Computed values

Compound, Space group, Method, Remark, Calculated minimum direct band gap [eV], experimental value
CuAlP2Se6, P-31c, hybrid DFT (HSE06), -, 1.90, -
CsAuAs2 (cesium gold arsenide), R-3, hybrid DFT (HSE06), -, 1.29, -
bismuth telluride bromide (BiTeBr), Pnma, hybrid DFT (HSE06), -, 1.81, "BiTeBr (P3m1): smallest direct gap = 0.5 eV (295 K, absorption edge)"
Cs6Tl2Pb3Sn4 intermetallic, P1, hybrid DFT (HSE06), -, 1.31, -
lithium metaaluminate (LiAlO2), I41/amd, DFT-PBE, -, 6.03, -
AgPdF3 (silver palladium fluoride), R-3c, hybrid DFT (HSE06), -, 3.47, -
Er2Si2O7, C2/m, DFT-PBE, 4f levels left out, 4.80, -
PbCu2O2 (lead copper oxide), P21/c, hybrid DFT (HSE06), -, 2.30, "PbCu2O2 (C2/c): band gap = 1.7 eV (powder, optical measurement)"
LuAuSe2, Pnma, hybrid DFT (HSE06), -, 2.42, -
Ca3Al2O6, I4/mmm, hybrid DFT (HSE06), -, 4.40, -
lead dihydroxide (Pb(OH)2), Aea2, hybrid DFT (HSE06), -, 3.97, -
KAcSn2O6 (potassium actinium tin oxide), P4/mmm, hybrid DFT (HSE06), -, 3.50, -